DFT results

(010)-oriented triclinic Hg₇In₃₂CrSe₂₄ surface (P1)
functional: r²SCAN+rVV10
specific surface energy: 0.42 J m⁻²

cubic ordered AlSb₀.₁₂₅As₀.₈₇₅ (F4̄3m)
functional: r2SCAN
formation energy from the elements: -0.56 eV per atom

orthorhombic Ba₃AlO₅ (Pnma)
functional: HSE06
theoretical electronic band gap: 1.79 eV

rhombohedral In₂HfBr₆ (R3̄)
functional: r²SCAN+rVV10
volume: 31.5 A^3/atom

monoclinic Ga₅As₃Te₃ (Cm)
functional: r2SCAN
volume: 26.5 A^3/atom

orthorhombic InSn₂Bi (Pmmn), face: (1 0 2)
functional: r2SCAN
remark: on (102)
U_PZC from r2SCAN: -0.66 V
r²SCAN electrical double-layer capacitance: 15.3 μF/cm²

tetragonal NaInTe₂ (I4/mcm)
functional: r²SCAN+rVV10
volume: 30.8 A^3/atom
expt.: volume 31.53 Å³/atom (diffraction)

monoclinic Ag₂HgSe₂ (C2/m)
functional: the study of doping limits (r²SCAN+rVV10, against HSE06's band edges)
EC − EF at the n-type doping limit: 0.02 eV
p-type doping limit above the VBM: 0.06 eV